According to HSE06 hybrid DFT, a Pd dopant on an Al site (site 2 of 2) in D022 TaAl₃ (No. 139) (site fraction 1/27) has a density of states within about 0.4 eV of the Fermi level of 0.221 states/eV per atom. According to HSE06 hybrid DFT, a (112̄0) slab of Na₂Li₂SrP₂ (No. 166) (film 6.6 angstroms in thickness) has a calculated smallest direct gap of 1.261 eV. As measured, undoped ZrS2 (1T octahedral layered, P-3m1) has a band gap of 1.68 eV. At the SCAN0 level, a Se dopant on a S site (site 2 of 3) in ZrS₂ (No. 12) (x_Se = 8.33%) shows a calculated widest gap near the Fermi level of 2.575 eV and a calculated gap between filled and empty levels of 2.575 eV. According to r²SCAN+SOC, a (001) slab of SrCu₂In₅ (No. 12) (film 8.1 angstroms in thickness) has a surface energy of 0.70 J/m2. At the DFT-LDA level, a Cu dopant on a Ni site (next to 3 Ga, 1 La, 3 Ni and 3 Y) in LaYNi₄Ga₂ (No. 187) (site fraction 1/16) (remark: doubtful: it includes the strain energy of another functional's geometry) shows a substitution energy of 0.30 eV. According to DFT-LDA, a sheet of CaPS3 (R-3) (1 layer) has an ionization energy of 7.00 eV. At the HSE06 hybrid DFT level, a Zn dopant on an Al site (site 3 of 5) in ordered In₀.₁₂₅Ga₀.₂₅Al₀.₆₂₅P (No. 6) (site fraction 1/10) shows a calculated widest gap near the Fermi level of 1.978 eV and a calculated gap between filled and empty levels of 0.000 eV. According to r2SCAN meta-GGA, a neutral Ga-on-Al antisite defect (site 1 of 2) in In₃GaAl₂P₆ (No. 6) (supercell size: 24 atoms) has a mean outward shift of the defect site's first shell of neighbours of 0.002 Å and a largest shift of a host atom of 0.005 Å. According to r2SCAN meta-GGA, a neutral Se vacancy (next to 1 Cd, 2 Hg and 1 Zn) in CdHgZn2Se4 (Pm) (32-atom cell) has a mean outward shift of the defect site's first shell of neighbours of -0.347 Å and a largest shift of a host atom of 0.836 Å. At the GGA-PBEsol level, a Pd dopant on an Al site in chalcopyrite AgAlS₂ (site fraction 1/8) (remark: doubtful: the moment doesn't fit the electron count, so bands are partly filled on this k-mesh) shows a net spin moment of the cell of 1.593 μB and a largest spin moment on one atom of 0.467 μB. According to MACE-MPA-0 (machine-learned potential), hexagonal Pd₂Ge (No. 189) has an energy of formation of -0.54 eV/atom. At the r²SCAN+D3(BJ) level, a sheet of SnGeSSe3 (P21/m) (1 layer) shows an ionization energy of 6.17 eV.